First-principles data

We ran DFT-HSE06 on the (1 1 0) surface of tetragonal VPt4 (I4/m) (d_slab = 13.0 Å) and found that its DOS near EF (about ±0.2 eV) is 0.832 states/eV per atom. We ran DFT-r2SCAN on gallium-site aluminum (Al_Ga) (site 2 of 2) in monoclinic Sc5Ga3 (C2/m) (1 out of 12) and found that its DOS near EF (about ±0.4 eV) is 0.819 states/eV per atom. When indium-site titanium (Ti_In) (3-fold site) in rhombohedral In3Se4 (R-3m) (1 out of 12) is calculated with r2SCAN+rVV10, the lattice parameter along the a axis is 3.993 Å, the unit-cell edge length c is 37.97 Å, the average of the 3 shortest interatomic distances from the doping site is 2.487 Å and the change in cell volume per atom is -0.872 %. We ran DFT-PBEsol on trigonal Ba3Nb2CrO9 (P-3m1) and found that its formation energy per atom is -2.87 eV per atom. When neutral copper on the palladium site (Cu_Pd) in orthorhombic Pd4Cu5 (Immm) (27-atom supercell, Cu-rich conditions) is calculated with r2SCAN+D3(BJ), the formation energy is -0.13 eV. We ran r2SCAN-L on Sc8SnGe3Se4 (R-3m) (remark: doubtful: it includes the strain energy of another functional's geometry) and found that its formation energy per atom is -1.28 eV per atom. We ran DFT-r2SCAN on germanium-site silver (Ag_Ge) in kesterite copper zinc germanium sulfide (1 out of 5) and found that its theoretical largest energy gap near the Fermi level is 0.847 eV and its theoretical energy separation between the highest filled and lowest empty states is 0.000 eV. Experimentally, undoped Cu2ZnGeS4 (I-4) has a band gap of 2.25 eV (single crystal, spectroscopic ellipsometry at room temperature). When hexagonal Y3IrPd2Al3 (P-62m) is calculated with r2SCAN+SOC, the DOS near EF (about ±0.2 eV) is 0.614 states/eV per atom. When As substituting for Ge (site 4 of 12) in Ge3Si (R3m) (1 in 36) is calculated with r2SCAN+SOC (remark: doubtful: it includes the strain energy of another functional's geometry), the substitution energy is 0.74 eV. When a neutral hafnium vacancy defect (Vac_Hf) (next to 3 Ge and 10 Hf) in triclinic Hf3Ge (P1) (32-atom supercell, Hf-rich conditions) is calculated with DFT-PBEsol, the formation energy is 3.07 eV. When tetragonal TiAuAl (I4mm) is calculated with OFR2, the DOS near EF (about ±0.2 eV) is 0.526 states/eV per atom and the avg. Fermi velocity vF is 4.148 10⁵ m/s. When Ti6In2N (Fm-3m) is calculated with DFT-HSE06, the DOS near EF (about ±0.2 eV) is 1.026 states/eV per atom.